DFT results

When NaCl-type lithium bromide is calculated with PBE, the length of lattice vector a is 5.511 Å, the crystal density is 3.446 g/cm³, the average nearest-neighbor distance is 2.755 Å, the shortest bond length from Br to its first coordination sphere is 2.755 Å and the longest Br bond length in the first coordination shell is 2.755 Å. When it is measured, a = 5.49 Å (298 K) and the density is 3.464 g/cm³ (298 K, given as specific gravity).

When rhombohedral SSb2Te2 (No. 160) (ε_biax = -0.5% in the (0001) plane) is calculated with PET-MAD-S 1.6+D3(BJ) (machine-learned potential), the cell volume per atom is 29 Å³ per atom.

We ran PET-OMat-S (machine-learned potential) on AgCuAu2Sn2 (Immm) (-1.5% uniaxial strain along [001]) and found that its cell volume per atom is 20 Å³ per atom.

We ran optB86b-vdW on trigonal Al2NP (No. 156) and found that its computed VBM–CBM gap is 0.0 eV.

When MgZn3O4 (P3m1) (+0.5% biaxial strain in the (11-20) plane) is calculated with PBEsol, the direction-averaged hole mass mh (harmonic mean) is 0.611 m_0, the E_strain is 0.276 meV per atom and the average in-plane stress (tensile positive) is 0.901 GPa.

When tetragonal CSi3 (No. 115) (ε_biax = +1.2% in the (001) plane) is calculated with SevenNet-0 (machine-learned potential) (remark: doubtful: it relaxed to a cell whose proportions differ from the given one's by over 8%; without LO-TO splitting), the maximum zone-center phonon frequency (no LO-TO splitting) is 603 cm^-1.

We ran PBEsol on hexagonal LuO3Y (No. 194) and found that its length of lattice vector a is 3.637 Å, its cell parameter along the c axis is 12.61 Å, its crystal density is 7.170 g/cm³ and its average nearest-neighbor distance is 2.173 Å.

We ran PBE on trigonal SnO2 (tin dioxide) (No. 154) (remark: doubtful) and found that its lowest ω_opt(Γ) (< 0 if imaginary) is 94.18 cm^-1.

We ran PBE on hexagonal TiSiO4 (titanium orthosilicate) (No. 187) (+1% axial strain in the [11-20] direction) (remark: without LO-TO splitting) and found that its maximum zone-center phonon frequency (no LO-TO splitting) is 1164 cm^-1.

When orthorhombic AlCoCsF6 (No. 74) is calculated with PBE+U, the formation energy per atom is -3.3 eV atom⁻¹.

When tetragonal MoO6W (No. 103) (at a pressure of 5 GPa) is calculated with HSE06@PBE, the computed VBM–CBM gap is 2.6 eV.

We ran PBE on monoclinic BaPb7S12Zn4 (No. 6) and found that its me* is 0.30 m_0.

When monoclinic Al2BiIn2P3 (No. 6) is calculated with MACE-MPA-0 (machine-learned potential), the G_VRH is 19.24 GPa, the Young's modulus E in the Hill approximation is 52.14 GPa, the ν_VRH is 0.355, the polycrystalline longitudinal sound velocity is 4.274 km s⁻¹, the vt (polycrystal) is 2.027 km s⁻¹ and the elastic-constant Debye temperature TD is 229.3 K.

When monoclinic Pt3Se4Te2 (No. 12) (at a pressure of 1.5 GPa) is calculated with PBE, the length of lattice vector a is 6.732 Å, the unit-cell edge length b is 11.65 Å, the cell parameter along the c axis is 5.126 Å, the crystal density is 9.551 g/cm³ and the average nearest-neighbor distance is 2.580 Å.

We ran MACE-MPA-0+D3(BJ) (machine-learned potential) on monoclinic Li2NbO6Ta (No. 12) and found that its cell volume per atom is 12 Å³ per atom.

When monoclinic BeGa2O4 (No. 11) (ε_biax = +3.6% in the (001) plane) is calculated with GFN1-xTB (tight binding), the lowest ω_opt(Γ) (< 0 if imaginary) is 80.37 cm^-1.

When orthorhombic Ir2NiSi6 (No. 71) is calculated with MACE-MPA-0 (machine-learned potential), the cell volume per atom is 15 Å³ per atom.

We ran CHGNet 0.3.0 (machine-learned potential) on cubic O6Pb2ReW (No. 225) and found that its cell volume per atom is 14 Å³ per atom.

We ran PBEsol on tetragonal Al2As7B3Ga2 (No. 119) and found that its formation energy per atom is 0.0 eV atom⁻¹.

We ran PBE on hexagonal CrGe3La (No. 194) ((11-20)-plane biaxial strain: +3%, cell clamped out of plane) and found that its average nearest-neighbor distance is 2.673 Å, its shortest bond length from Ge to its first coordination sphere is 2.555 Å and its longest Ge bond length in the first coordination shell is 2.694 Å.

When orthorhombic Pb2ScNbO6 (lead scandium niobate) (No. 25) is calculated with r2SCAN, the computed VBM–CBM gap is 2.7 eV. In experiments on Pb2ScNbO6 (alloy, Pm-3m), the band gap is 3.2 eV (optical absorption edge).

We ran PBE on monoclinic Al2BInN4 (No. 6) and found that its me* is 0.28 m_0.

We ran PBEsol on vacancy-ordered double perovskite Cl6MoRb2 and found that its cell volume per atom is 27 Å³ per atom.

We ran LDA on orthorhombic CN3Nb4 (No. 65) and found that its formation energy per atom is -1.4 eV atom⁻¹.